Computed values

KAgC2 (P4/mmm, tetragonal) / MACE-MPA-0 (machine-learned potential) / VRH shear modulus G 19.42 GPa / modulus of elasticity (Hill average) 49.70 GPa / C11 45.33 GPa / C12 18.72 GPa / C13 8.43 GPa / C33 246.1 GPa
TaNb2WMo4 (P2/m, monoclinic) / PET-OMat-S (machine-learned potential) / VRH shear modulus G 78.33 GPa / modulus of elasticity (Hill average) 211.0 GPa / maximum zone-centre phonon frequency ω_max of the modelled cell 251.7 cm⁻¹ / energy relative to the composition-weighted average of TaNb3Mo4 and TaW3Mo4 in their P2/m forms -7.381 meV per atom / ν_VRH 0.347 / longitudinal sound velocity v_l (polycrystalline) 5.355 km/s
Cs2CuMnI6 (I4/mmm, tetragonal) / DFT (PBEsol) / VRH shear modulus G 7.91 GPa / modulus of elasticity (Hill average) 19.79 GPa / C11 22.64 GPa / C12 8.26 GPa / C13 6.62 GPa / C33 31.67 GPa
HfTiMn2Cu8Ga4 (I4/mmm, tetragonal) / PET-OMat-S (machine-learned potential) / VRH shear modulus G 38.59 GPa / modulus of elasticity (Hill average) 104.9 GPa / maximum zone-centre phonon frequency ω_max of the modelled cell 263.2 cm⁻¹ / energy relative to the composition-weighted average of TiMnCu4Ga2 and HfMnCu4Ga2 in their P4/mmm forms 0.908 meV per atom / ν_VRH 0.359
Sc4PtAu2Zn (R-3m, rhombohedral) / PET-OMat-S (machine-learned potential) / VRH shear modulus G 31.23 GPa / modulus of elasticity (Hill average) 84.68 GPa / C11 150.8 GPa / C12 83.87 GPa / C13 64.28 GPa / C33 155.5 GPa
SrScAgTe3 (P21/m) / DFT (PBEsol) / VRH shear modulus G 17.51 GPa / modulus of elasticity (Hill average) 45.78 GPa / ν_VRH 0.307 / longitudinal sound velocity v_l (polycrystalline) 3.213 km/s / speed of sound (shear waves, polycrystal) 1.695 km/s
Nb2W5 (R-3m, rhombohedral) / SevenNet-0 (machine-learned potential) / VRH shear modulus G 46.74 GPa / modulus of elasticity (Hill average) 132.8 GPa / C11 353.0 GPa / C12 258.4 GPa / C13 231.6 GPa / C33 354.2 GPa
Mg4Pt4ZnIn3 (P-43m, cubic) / SevenNet-l3i5 (machine-learned potential) / VRH shear modulus G 9.72 GPa / modulus of elasticity (Hill average) 28.01 GPa / maximum zone-centre phonon frequency ω_max of the modelled cell 201.2 cm⁻¹ / energy relative to the composition-weighted average of MgPtIn and MgPtZn in their F-43m forms 7.697 meV per atom / ν_VRH 0.441 / longitudinal sound velocity v_l (polycrystalline) 3.297 km/s
TiNb2SiGe5 (C2, monoclinic) / PET-OMat-S (machine-learned potential) / VRH shear modulus G 90.70 GPa / modulus of elasticity (Hill average) 222.3 GPa / maximum zone-centre phonon frequency ω_max of the modelled cell 331.5 cm⁻¹ / energy relative to the composition-weighted average of TiNb2Ge6 and TiNb2Si6 in their C222 forms 14.38 meV per atom / ν_VRH 0.226 / longitudinal sound velocity v_l (polycrystalline) 5.976 km/s
KRb4AuO2Te (P4/mmm, tetragonal) / DFT (PBEsol) / VRH shear modulus G 10.34 GPa / modulus of elasticity (Hill average) 26.89 GPa / C11 40.95 GPa / C12 7.45 GPa / C13 13.68 GPa / C33 53.84 GPa
Au2Ag7 (P-31m, trigonal) / EAM (force field) / VRH shear modulus G 32.19 GPa / modulus of elasticity (Hill average) 88.01 GPa / C11 167.9 GPa / C12 90.52 GPa / C13 75.66 GPa / C33 172.3 GPa
MnFe2Pt2Ni (P4/mmm) / SevenNet-0 (machine-learned potential) (remark: not the ground state) / VRH shear modulus G 66.79 GPa / modulus of elasticity (Hill average) 186.5 GPa / C11 514.4 GPa / C12 245.3 GPa / C13 224.7 GPa / C33 341.1 GPa
BiSbSTe2 (Cm, monoclinic) / PET-OMAD-S+D3(BJ) (machine-learned potential) / VRH shear modulus G 21.92 GPa / modulus of elasticity (Hill average) 56.95 GPa / ν_VRH 0.299
ordered Hf0.5Ti0.5Te (P-62m, hexagonal) / PET-OMat-S (machine-learned potential) / VRH shear modulus G 61.56 GPa / modulus of elasticity (Hill average) 152.0 GPa / maximum zone-centre phonon frequency ω_max of the modelled cell 233.7 cm⁻¹ / energy relative to the composition-weighted average of TiTe and HfTe in their P-6m2 forms 12.89 meV per atom / ν_VRH 0.235 / longitudinal sound velocity v_l (polycrystalline) 4.485 km/s
Ta2V4RhNi (Pm) / PET-OMat-S (machine-learned potential) / VRH shear modulus G 86.74 GPa / modulus of elasticity (Hill average) 226.8 GPa / maximum zone-centre phonon frequency ω_max of the modelled cell 339.4 cm⁻¹ / energy relative to the composition-weighted average of V6RhNi and Ta6RhNi in their Pm-3 forms 37.18 meV per atom / ν_VRH 0.307 / longitudinal sound velocity v_l (polycrystalline) 5.463 km/s
Cd3InGaO6 (R3m, rhombohedral) / MACE-MPA-0+D3(BJ) (machine-learned potential) / VRH shear modulus G 26.14 GPa / modulus of elasticity (Hill average) 73.22 GPa / C11 154.4 GPa / C12 98.15 GPa / C13 98.28 GPa / C33 215.9 GPa
YTi3O6 (R3, rhombohedral) / MACE-MPA-0 (machine-learned potential) / VRH shear modulus G 47.57 GPa / modulus of elasticity (Hill average) 131.4 GPa / maximum zone-centre phonon frequency ω_max of the modelled cell 492.2 cm⁻¹ / energy relative to the composition-weighted average of Ti2O3 and Y2O3 in their R-3c forms 53.63 meV per atom / ν_VRH 0.381 / longitudinal sound velocity v_l (polycrystalline) 7.210 km/s
Y2O3 (R-3c) / r2SCAN meta-GGA / VRH shear modulus G 66.82 GPa / modulus of elasticity (Hill average) 174.2 GPa / C11 271.5 GPa / C12 135.0 GPa / C13 94.86 GPa / C33 182.8 GPa; vs measured: Y2O3 (Ia-3): shear modulus 66.3 GPa (single crystal, 295 K, Brillouin spectroscopy); Y2O3 (bixbyite, Ia-3): Young's modulus 175 GPa
WPt2Ge3 (Pmc21, orthorhombic) / PET-OMAD-S (machine-learned potential) / VRH shear modulus G 77.82 GPa / modulus of elasticity (Hill average) 204.9 GPa / ν_VRH 0.316 / longitudinal sound velocity v_l (polycrystalline) 4.556 km/s / speed of sound (shear waves, polycrystal) 2.362 km/s / elastic Debye temperature θ_D 314.3 K
Pd20Ag3Au (I4/mmm, tetragonal) / PET-OMat-S (machine-learned potential) / VRH shear modulus G 39.89 GPa / modulus of elasticity (Hill average) 109.9 GPa / maximum zone-centre phonon frequency ω_max of the modelled cell 206.2 cm⁻¹ / energy relative to the composition-weighted average of Pd5Au and Pd5Ag in their P4/mmm forms -2.697 meV per atom / ν_VRH 0.377 / longitudinal sound velocity v_l (polycrystalline) 4.163 km/s
Sc2Zn (I4/mmm, tetragonal) / PET-OMat-S (machine-learned potential) / VRH shear modulus G 33.44 GPa / modulus of elasticity (Hill average) 84.82 GPa / C11 92.19 GPa / C12 42.62 GPa / C13 48.87 GPa / C33 83.83 GPa
Ba4Mn3NiAs4N2 (P1) / MACE-MPA-0 (machine-learned potential) / VRH shear modulus G 25.61 GPa / modulus of elasticity (Hill average) 63.70 GPa / maximum zone-centre phonon frequency ω_max of the modelled cell 737.7 cm⁻¹ / ν_VRH 0.244 / longitudinal sound velocity v_l (polycrystalline) 3.543 km/s / speed of sound (shear waves, polycrystal) 2.063 km/s
Ga3Al2N2P3 (Cm, monoclinic) / PET-OMAD-S (machine-learned potential) / VRH shear modulus G 57.32 GPa / modulus of elasticity (Hill average) 146.0 GPa / ν_VRH 0.274 / estimated Vickers hardness (empirical correlation) 8.656 GPa / longitudinal sound velocity v_l (polycrystalline) 6.776 km/s / speed of sound (shear waves, polycrystal) 3.783 km/s
Pt12CoNi2 (I4/m, tetragonal) / EAM (force field) / VRH shear modulus G 74.55 GPa / modulus of elasticity (Hill average) 205.4 GPa / C11 362.6 GPa / C12 228.1 GPa / C13 246.7 GPa / C33 348.7 GPa